DFT results

[vdW-DF2, Reuss's bound, as under hydrostatic pressure] CdSb [Pbca]: bulk modulus B0 = 24 GPa
[PET-OMAD, Reuss's bound at 300 K, on a structure that the potential relaxed and DFT didn't] W₅B₂₁ [P6₃/m, #176]: bulk modulus B0 = 251 GPa
[r2SCANh, Reuss's bound, as under hydrostatic pressure] O'3-sodium nickelate [C2/m, #12]: bulk modulus B0 = 130 GPa [observed: bulk modulus = 119.6 GPa (monoclinic Jahn-Teller distorted layered, 290 K, high-pressure neutron powder diffraction)]
[r2SCANh] rock-salt hafnium mononitride [Fm3̄m, #225]: bulk modulus B0 = 290 GPa [observed: bulk modulus = 306 GPa (rock salt)]
[vdW-DF-cx] wurtzite AlN [P63mc]: bulk modulus B0 = 199 GPa [observed: bulk modulus = 200 GPa]
[revPBE] malayaite (CaSnSiO₅): bulk modulus B0 = 102 GPa
[LAK, Reuss's bound, as under hydrostatic pressure] 2H-molybdenum diselenide [P6₃/mmc, #194]: bulk modulus B0 = 27 GPa [observed: bulk modulus = 45.7 GPa (2H, high-pressure X-ray diffraction)]
[MS2] C11b tungsten disilicide: bulk modulus B0 = 235 GPa [observed: bulk modulus = 222 GPa]
[B3LYP] rock-salt LaTe [Fm-3m]: bulk modulus B0 = 53 GPa [observed: bulk modulus = 60.6 GPa]
[PET-OMAD, Reuss's bound at 300 K, on a structure that the potential relaxed and DFT didn't] MAX-phase V₂GeC: bulk modulus B0 = 166 GPa [observed: bulk modulus = 165 GPa (MAX phase)]
[RPBE] B2 thallous bromide: bulk modulus B0 = 13 GPa [observed: bulk modulus = 22.3 GPa (single crystal, 298 K, from single-crystal elastic constants)]
[BLYP] CABB [Fm3̄m, #225]: bulk modulus B0 = 16 GPa [observed: bulk modulus = 27.3 GPa]